Calculated properties

At the PBEsol level, the (010) surface of SnGeSi4 (Imm2) (8.0 Å film, hydrogen-capped) shows a nucleus-to-nucleus film thickness excluding hydrogen atoms of 6.132 Å and a minimum pair distance r_min (H atoms omitted) of 2.341 Å.

At the PET-OMat-S (machine-learned potential) level, alpha-AlLiO2 shows a mean atomic volume of 8.3 A^3/atom. In the lab, AlLiO2 (P41212) shows a volume of 10.43 Å³/atom (345 K, diffraction).

At the PBEsol level, a neutral B_i center in trigonal Nb3C2I (P-3m1) (24-atom supercell, elemental reference states) shows a formation enthalpy of 1.97 eV.

At the HSE06@PBE level, AlB3N4 (Pm) shows a theoretical largest gap near EF of 4.254 eV and a theoretical energy gap between occupied and unoccupied states of 4.254 eV.

At the PBEsol level, a neutral V_In center (next to 1 N) in rhombohedral In2NP (R3m) (28-atom simulation cell) shows a near-Fermi-level density of states (DOS, window half-width ≈ 0.4 eV) of 0.136 states/eV per atom.

At the PBE level, a neutral V_C center in monoclinic PbMgC2N4 (C2/m) (32-atom simulation cell) shows a mean radial shift ⟨Δr⟩ of the defect's first neighbours (negative if inward) of -0.663 Å and a max. displacement of host atoms of 0.791 Å.

According to PET-OMAD-S (machine-learned potential), a (010) slab of orthorhombic TiZrGe2 (Amm2) (d_slab = 7.7 Å) has a γ_surf of 1.64 J m⁻².

At the LDA level, W2S3Se (R3m) shows a theoretical largest gap near EF of 0.758 eV and a theoretical energy gap between occupied and unoccupied states of 0.758 eV.

At the PBE+rVV10L+U level, a 2D slab of Cr2BrCl5 (remark: doubtful: it includes the strain energy of another functional's geometry) shows a ΔE_mix vs. isostructural 2D CrBr3 and 2D CrCl3 of 1.871 meV per atom.

At the PBE level, a sheet of BiPTa2O4S4 (Cm) (2 layers) shows a theoretical minimum vertical band gap of 2.089 eV.

According to PBEsol, a neutral Mo vacancy in MoPt (P-6m2) (under -1% of biaxial strain in the (0001) plane, 36-atom cell) has a mean radial shift ⟨Δr⟩ of the defect's first neighbours (negative if inward) of -0.031 Å and a max. displacement of host atoms of 0.057 Å.

According to PBE+D3(BJ), a Pb_Bi center in triclinic Bi2Sb2SeTe5 (P-1) (1 out of 6) (remark: doubtful) has a substitution energy E_sub of 0.12 eV.

At the PBEsol level, a neutral Ge_i center in triclinic InScSiGeO7 (P1) (33-atom supercell, elemental reference states) shows a formation enthalpy of 3.59 eV.

At the PBEsol level, a (111) slab of fluorite-type CoSi2 (d_slab = 18.4 Å) shows a near-Fermi-level density of states (DOS, window half-width ≈ 0.2 eV) of 0.471 states/eV per atom.

According to PBE, the (11-20) surface of Al2NP (R3m) (8.6 Å film) has a valence band maximum below the vacuum level of 5.09 eV.

At the HSE06 level, a Pb_Ga center (site 2 of 3) in monoclinic AlGa3O6 (Cm) (1 out of 9) (remark: doubtful) shows a theoretical largest gap near EF of 1.353 eV and a net spin magnetisation per cell of 1 μB. Experiment gives Al0.5Ga1.5O3 (alloy, monoclinic beta, C2/m) a band gap of 5.15 eV (film, XPS energy loss onset).

According to LDA, monoclinic Ti3CN2 (C2/m) has a near-Fermi-level density of states (DOS, window half-width ≈ 0.4 eV) of 0.352 states/eV per atom.

According to optB88-vdW, hexagonal TiS (P-6m2) (remark: doubtful) has a near-Fermi-level density of states (DOS, window half-width ≈ 0.2 eV) of 0.214 states/eV per atom.

At the PBE level, a (100) slab of PtPdS2 (t_film ≈ 9 Å, surface ∥ parent {101}_tet) shows an a-axis length of 3.536 Å, a lattice parameter b of 7.082 Å, an average nearest-neighbour interatomic distance of 2.297 Å and a thickness excluding van der Waals radii of 7.479 Å.

At the PBE0@PBE level, a (11-20) slab of rhombohedral CaSrSTe (R3m) (d_slab = 6.6 Å) shows a theoretical band-gap energy of 2.83 eV.

At the r2SCAN level, PdGe (P213) (remark: doubtful: the average over energy may be far from the value at the Fermi level itself, and can even change the other way) shows a near-Fermi-level density of states (DOS, window half-width ≈ 0.4 eV) of 0.345 states/eV per atom.

At the HSE06 level, a (10-10) slab of wurtzite AlP (P6_3mc) (d_slab = 6.7 Å) shows an electron affinity χ of 3.65 eV.

At the LDA level, a (11-20) slab of hexagonal IrRu (P-6m2) (d_slab = 9.5 Å) shows a WF of 5.08 eV.

At the r2SCAN level, tetragonal ZrHfO4 (P-4m2) shows a theoretical largest gap near EF of 4.846 eV and a theoretical energy gap between occupied and unoccupied states of 4.846 eV.

According to PBE, trigonal V2ScKCs2O8 (P3m1) has a mean atomic volume of 17.9 A^3/atom.

According to HSE06, a (11-20) slab of rhombohedral LuNaS2 (R-3m) (d_slab = 3.8 Å) has an electron affinity χ of 2.33 eV.

At the optB86b-vdW level, a 2D slab of hexagonal InTe (P-6m2) (layer count 1) shows a theoretical minimum vertical band gap of 1.671 eV. When InTe (P63/mmc) is measured, the band gap is 1.8 eV (film, 2 layers, scanning tunnelling spectroscopy).

At the PBEsol level, an In_Zn center (site 4 of 5) in rhombohedral Zn5S4Se (R3m) (1 out of 20) (remark: doubtful: the moment doesn't fit the electron count, so bands are partly filled on this k-mesh) shows a net spin magnetisation per cell of 0.556 μB and a max. atomic spin moment ms of 0.119 μB.

According to PBE, the (11-20) surface of CoNiAl (P3m1) (3.9 Å film) has a near-Fermi-level density of states (DOS, window half-width ≈ 0.2 eV) of 1.327 states/eV per atom, a spin polarization near EF of -46.77 % and a max. atomic spin moment ms of 1.675 μB.

At the HSE06 level, the (11-20) surface of SnSi2 (P-3m1) (8.3 Å film, hydrogen-capped) shows a theoretical band-gap energy of 1.86 eV.

According to PBE, orthorhombic VHfTi2Ge4Si4 (C222) has a mean atomic volume of 15.3 A^3/atom.

At the PET-OMat-S (machine-learned potential) level, a neutral V_Ge center in monoclinic GeSi7 (C2/m) (supercell size: 32 atoms, chemical potential limit: Ge-rich) (remark: doubtful: the cell, or its vacuum, may be too small for this result) shows a formation enthalpy of 3.08 eV.